At the HSE06 level, ScSb [P63/mmc, No. 194] (started as wurtzite) shows a bulk modulus K of 53 GPa. Experimentally, ScSb (Fm-3m) has a bulk modulus of 58 GPa.

According to rVV10, C32H34N2O2S2 [P-1, No. 2] (at 1.5 GPa) (remark: doubtful: the cell isn't fully relaxed) has a V/N of 8 A^3/atom. In the lab, C32H34N2O2S2 (P-1) at ambient pressure shows a volume of 9.44 Å³/atom (173 K, diffraction).

According to PBEsol, CdZn5S4Te2 [R3, No. 146] has a harmonic mean of the directional hole effective masses of 0.305 m_e, a Voigt–Reuss–Hill shear modulus of 26.57 GPa, a modulus of elasticity (Hill average) of 70.03 GPa, a stiffness matrix element C11 of 102.1 GPa and a stiffness matrix element C12 of 48.51 GPa.

According to optB88-vdW, Cd2FeO3Cl [P4/nmm, No. 129] has a near-Fermi-level density of states (DOS, window half-width ≈ 0.4 eV) of 0.382 states/eV per atom, a spin polarisation of the electronic states near the Fermi level of -64.15 % and a maximum site-projected spin moment of 3.499 Bohr magnetons.

According to PET-OMat-S (machine-learned potential), MnFe11Co4Pd2Ni2 [I4mm, No. 107] has a bulk modulus K of 158 GPa.

At the PET-OMat-S (machine-learned potential) level, Ti3Co4Ag [R-3m] shows a ΔHf of -0.3 eV per atom.

At the HSE06 level, Sr2In [P-62m, No. 189] (remark: doubtful) shows a near-Fermi-level density of states (DOS, window half-width ≈ 0.2 eV) of 0.556 states/eV per atom.

According to DD-r2SCANH, Cs2PdMgBr6 [I4/mmm, No. 139] has a theoretical direct gap Eg,dir of 2.649 eV and a median ħω of optical transitions of 9.542 eV.

At the PBEsol level, a two-dimensional crystal of SnS2 (-2.4% biaxial strain in its plane) shows a lowest ω_opt(Γ) (< 0 if imaginary) of 194.5 cm⁻¹.

At the PBEsol level, MnFe3Ga4 [P4/mmm, No. 123] shows a ΔHf of -0.1 eV per atom.

According to OFR2, Sr2Ca2Bi2Se [I4/mmm, No. 139] has a harmonic mean of the directional hole effective masses of 0.212 m_e and a median ħω of optical transitions of 2.817 eV.

At the r2SCAN+D3(BJ) level, C20H20F6O4PS12 [P-1, No. 2] (remark: without LO-TO splitting) shows a highest Γ-point phonon frequency of 3167 cm⁻¹.

According to PBEsol, tetragonal AgGaS2 has a ΔHf of -0.5 eV per atom. Measurements on it find a formation enthalpy of -302.8 kJ/mol (298 K, EMF).

At the rigid-ion Morse (force field) level, ZrO2 [P42/nmc, No. 137] (+0.75% shear strain between [001] and [110]) (remark: doubtful) shows an E_strain of 0.215 meV/atom and a shear component of the stress tensor of 0.832 GPa.

According to r2SCAN, Ir2NiCu2Al5 [Cm, No. 8] has a near-Fermi-level density of states (DOS, window half-width ≈ 0.2 eV) of 0.379 states/eV per atom.

According to r2SCAN, BaSrIr2O6 [P3m1, No. 156] has a ΔHf of -1.8 eV per atom.

At the PET-OMat-S (machine-learned potential) level, Ti2V2CN3 [Cmmm] (+1.2% uniaxial strain along [001]) shows a V/N of 9 A^3/atom.

According to PBEsol, CrAl2 [P6/mmm, No. 191] has a crystallographic density Dx of 4.350 g/cm3, a mean nearest-neighbour (NN) spacing of 2.498 Å, a lattice parameter along the a axis of 4.265 Å, a unit-cell edge length c of 2.568 Å and a mean bond length between the Al site and its 3 nearest neighbours of 2.462 Å.

At the PBEsol level, wurtzite-stannite Cu2ZnGeSe4 (-0.8% biaxial strain in the (100) plane) shows an E_strain of 1.108 meV/atom and a mean in-plane stress σ∥ (positive = tensile) of -0.971 GPa.

According to rev-vdW-DF2, RbPb2F5 [I4/mmm, No. 139] has a stiffness matrix element C33 of 31.71 GPa, a stiffness matrix element C44 of 7.45 GPa, a Voigt-Reuss-Hill Poisson ratio ν_VRH of 0.283, a longitudinal wave velocity of the polycrystalline aggregate of 2.721 km s⁻¹, a polycrystalline shear wave velocity of 1.498 km s⁻¹ and a θD^el of 187.4 K.

According to r2SCAN+D3(BJ), PtSSe [P3m1, No. 156] has a theoretical direct gap Eg,dir of 0.704 eV.

At the vdW-DF3-opt2 level, Ti3C2N [Immm, No. 71] (at 3 GPa) shows a near-Fermi-level density of states (DOS, window half-width ≈ 0.2 eV) of 0.264 states/eV per atom.

At the PBEsol level, Sc3NiGa3Ge2 [P-62m, No. 189] shows a near-Fermi-level density of states (DOS, window half-width ≈ 0.2 eV) of 0.516 states/eV per atom, a Voigt–Reuss–Hill shear modulus of 56.91 GPa, a modulus of elasticity (Hill average) of 144.0 GPa, a stiffness matrix element C11 of 155.4 GPa, a stiffness matrix element C12 of 82.50 GPa and a stiffness matrix element C13 of 63.58 GPa.

At the r2SCAN level, a sheet of InTe (on the lattice of InSe) shows a mean nearest-neighbour (NN) spacing of 2.781 Å, an out-of-plane distance between the outermost atoms of 5.842 Å and a mean bond length between the Te site and its 3 nearest neighbours of 2.790 Å.